Calculations on Tc2FeAs (space group I-4) with GGA-PBE yield a net moment of 0.5 μB per atom. With MACE-MPA-0+D3(BJ) (machine-learned potential), we obtain for AlInN2 (space group I-42d, no. 122) (biaxially strained by +1.2% in the (001) plane) an energy relative to the unstrained cell of 1.881 meV/atom and a mean in-plane stress, positive in tension of 1.940 GPa. With GGA-PBEsol, we obtain for AlGaAsSb (space group R3m, no. 160) (P = 3 GPa) a computed band gap of 0.4 eV. With GGA-PBEsol, we obtain for a 2D sheet of WTaSe4 a work function of 5.4 eV. With AM05, we obtain for TiHfB2 (space group P21/m, no. 11) (biaxially strained by +0.5% in the (001) plane) a density of states within about 0.2 eV of the Fermi level of 0.513 states/eV per atom. With optB88-vdW, we obtain for SnSi3Ge4 (space group I-42m) (remark: doubtful: it includes the strain energy of another functional's geometry) an energy relative to the I212121 order of 0.926 meV/atom. Calculations on SnGe (space group F-43m) with GGA-PBE yield a shear modulus (Hill average) of 29.03 GPa, a Young's modulus (Hill average) of 71.96 GPa, an elastic constant C11 of 74.02 GPa, an elastic constant C12 of 32.05 GPa and an elastic constant C44 of 36.08 GPa. With MACE-MPA-0+D3(BJ) (machine-learned potential), we obtain for platinum disulphide (PtS2) (space group P-3m1, no. 164) (+1% [1-100] uniaxial strain) (remark: doubtful: it relaxed to a cell whose proportions differ from the given one's by over 8%) a volume of 18 Å³ per atom. Experimentally, unstrained PtS2 (P-3m1) has a volume of 18.26 Å³/atom (diffraction). Calculations on SnHf2Pb3O9 (space group Cm, no. 8) with GGA-PBEsol (remark: doubtful) yield a hole mass (harmonic mean over directions) of 0.899 m_e. Calculations on rock-salt yttrium monosulphide (space group Fm-3m, no. 225) with GGA-PBEsol yield an energy of formation of -2.2 eV per atom. Calculations on AlGaSb2 (space group Cm, no. 8) ([100]–[010] shear strain: +4.5%) with RPBE yield a hole mass (harmonic mean over directions) of 0.082 m_e. With LDA, we obtain for Nb2W2Se7Te (space group Cm) (-3% biaxial strain in the (100) plane) a volume of 20 Å³ per atom.